Mg3Ru2 (P4132): calculated and measured properties

Volume: calculated: PET-MAD-S 1.6 (machine-learned potential) 16.36 Å³/atom; PET-OMAD-S (machine-learned potential) 16.3 Å³/atom; DFT (PBEsol) 16.3 Å³/atom; r2SCAN meta-GGA 16.5 Å³/atom; SevenNet-l3i5 (machine-learned potential) 16.87 Å³/atom; DFT (PBE) 16.79 Å³/atom; MACE-MPA-0 (machine-learned potential) 16.88 Å³/atom | measured: 16.68 Å³/atom (293 K, diffraction); 16.63 Å³/atom (diffraction)
Lattice constant a: calculated: DFT (PBE) 6.951 Å; DFT (PBEsol) 6.883 Å | measured: 6.929 Å (diffraction); 6.935 Å (293 K, diffraction)